1. Nb4W5 (space group I4/mmm), +1.2% uniaxial strain along [110]: r2SCAN atomic volume 16.7 Å3/atom
2. trigonal Au5Ag4Bi (space group No. 156): PET-OMAD-S (machine-learned potential) frequency of the lowest Γ-point optical mode (negative values denote imaginary frequencies) 14.96 cm^-1
3. C4H12Cl2CuN20 (space group P4nc): PBEsol+D3(BJ) magnetic moment 0.03 μB/atom
4. trigonal YGeTaO6 (space group No. 149), biaxially strained by -3% in the (0001) plane, cell otherwise fixed: r2SCAN (remark: doubtful) harmonic mean of the directional hole effective masses 2.033 m_e
5. monoclinic Sr2GeO4 (strontium orthogermanate) (space group No. 14): HSE06 ΔH_f -2.62 eV per atom
6. orthorhombic PbGe10C3 (space group No. 44): PET-MAD-S 1.6 (machine-learned potential) ΔH_f 0.70 eV per atom
7. monoclinic C24H16N2 (space group No. 14): SevenNet-l3i5+D3(BJ) (machine-learned potential) atomic volume 9.0 Å3/atom [observed: volume = 9.37 Å³/atom (113 K, diffraction)]
8. Ti2BiSb3 (space group Fmm2), +1% biaxial strain in the (001) plane, other dimensions held: HSE06 density of states within about 0.2 eV of the Fermi energy 0.193 states/eV per atom
9. orthorhombic CsAuS2 (space group No. 63): PBEsol atomic volume 36.7 Å3/atom
10. NaVBr6 (space group F-43m): PBEsol frequency of the lowest Γ-point optical mode (negative values denote imaginary frequencies) -53.67 cm^-1, strong optical absorption onset E_onset at 10 μm⁻¹ 0.655 eV, reflectance at 589 nm 6.738 %, index of refraction at 589 nm 1.680, extinction coefficient κ (λ = 589 nm) 0.152, index of refraction at 193 nm 1.664
11. ScCoF6 (space group R-3): PBEsol+SOC max. atomic spin moment m_s 3.110 μ_B, maximum absolute local orbital moment 0.258 μ_B
12. tetragonal Be2CuGaTe4 (space group No. 121): DD-r2SCANH theoretical E_g^dir 2.349 eV
13. tetragonal MgScAlTe4 (space group No. 82): mTASK electron effective mass m* 0.75 m_e
14. hcp vanadium metal: r2SCAN atomic volume 13.7 Å3/atom [observed: V (Im-3m): volume = 13.85 Å³/atom (300 K, diffraction)]
15. orthorhombic ScFeC2 (space group No. 38), in the unit cell of ErFeC2: SevenNet-0 (machine-learned potential) Hill shear modulus 40.83 GPa, VRH Young's modulus 108.8 GPa, Poisson's ratio ν_H in the Hill approximation 0.332, aggregate compressional wave velocity V_P 6.125 km s⁻¹, polycrystalline transverse sound velocity 3.072 km s⁻¹, θ_D^el 448.4 K
16. triclinic Cu2CdGeSe4 (copper cadmium germanium selenide) (space group No. 1): PBEsol relative energy E_rel (reference: I-42m ordering) 12.09 meV/atom